DFT results

Measurements on FePt (P4/mmm) find a formation enthalpy of -45.9 kJ/mol (give or take 0.02). When iron platinum [R-3m] is calculated with LDA, the energy of formation is -0.04 eV/atom.

We ran r2SCAN on Ag3HgSe2 [R32] and found that its energy of formation is -0.04 eV/atom.

When Fe6CoNi5 [P2/m] is calculated with MS1 (remark: doubtful: it includes the strain energy of another functional's geometry), the energy of formation is -0.08 eV/atom.

In experiments on AuIn (phase not stated), the formation enthalpy is -10.8 kcal/mol, or -0.234 eV/atom (298.15 K). We ran HSE06 on AuIn [P21/m] and found that its energy of formation is -0.23 eV/atom.

When B5AlP5As [P3m1] is calculated with LDA (remark: doubtful: it includes the strain energy of another functional's geometry), the energy of formation is -0.24 eV/atom.

In the lab, Zn2TiO4 (Fd-3m) shows a formation enthalpy of -1650 kJ/mol (298 K). We ran RPA@r2SCAN on zinc orthotitanate [I4/mmm] and found that its energy of formation is -1.97 eV/atom.

When Ag2PtI3Br [Amm2] is calculated with BLYP (remark: doubtful: it includes the strain energy of another functional's geometry), the energy of formation is -0.12 eV/atom.

We ran MACE-MPA-0 (machine-learned potential) on Ta3FePd [Cmme] and found that its energy of formation is -0.12 eV/atom.

When Cu8GaGe2 [Immm] is calculated with HSE06, the energy of formation is -0.03 eV/atom.

When ordered Hf0.5Ti1.5N [P4mm] is calculated with r2SCAN, the energy of formation is -1.33 eV/atom.

When SrGaTaSe5 [C2/c] is calculated with MACE-MPA-0 (machine-learned potential), the energy of formation is -0.91 eV/atom.

We ran PET-OMat-S (machine-learned potential) on YNi2Pb [P63/mmc] and found that its energy of formation is -0.32 eV/atom.